First-principles data

| compound | space group | method | atomic volume [Å3/atom] | observed |
|---|---|---|---|---|
| ScSn$_{2}$TaO$_{6}$ | Fm-3m, no. 225 | GGA-PBEsol | 13.2 | - |
| UMn$_{2}$ | Imma, no. 74 | r²SCAN | 13.9 | volume 15.13 Å³/atom (diffraction) |
| MoCo2CuAl4 | R-3m | r²SCAN | 12.7 | - |
| LaCoAs | I41md | DFT-LDA | 19.2 | - |